DFT results

[HISS+SOC] rock-salt stannous telluride (Fm-3m, #225), under uniaxial strain of +3% in the [110] direction: mean atomic volume = 32.3 Å3/atom [experimental value: unstrained SnTe (Fm-3m): volume = 31.45 Å³/atom (diffraction)]
[PET-OMAD-S (machine-learned potential)] LiAs3 (C2/m, #12): mean atomic volume = 18.8 Å3/atom
[r2SCAN] Si2GeC (C2/m, #12): mean atomic volume = 15.3 Å3/atom
[r2SCAN] InScO3 (R32, #155): mean atomic volume = 12.2 Å3/atom
[BEEF-vdW] AuCuIn2Se4 (I-4, #82): mean atomic volume = 27.7 Å3/atom
[r2SCAN] Cs2K3NaH4F2 (C2, #5), +1.5% isotropic strain within the (001) plane: mean atomic volume = 23.7 Å3/atom
[PBEsol] ordered BeS0.5Se0.5 (I-42d, #122), under an applied pressure of 8 GPa: mean atomic volume = 14.3 Å3/atom
[PBEsol] face-centered tetragonal indium metal: mean atomic volume = 25.5 Å3/atom [experimental value: volume = 26.02 Å³/atom (diffraction)]
[HSE06] InAl3AsSb3 (R3m, #160): mean atomic volume = 29.0 Å3/atom
[r2SCAN] Li4HfPtO6 (C2, #5): mean atomic volume = 9.6 Å3/atom
[r2SCAN+SOC] Mo3N (P6322, #182): mean atomic volume = 13.1 Å3/atom
[GFN1-xTB (tight binding)] 2H-tungsten(IV) selenide, under uniaxial strain of -2% in the [0001] direction: mean atomic volume = 18.5 Å3/atom [experimental value: unstrained WSe2 (P63/mmc): volume = 20.26 Å³/atom (diffraction)]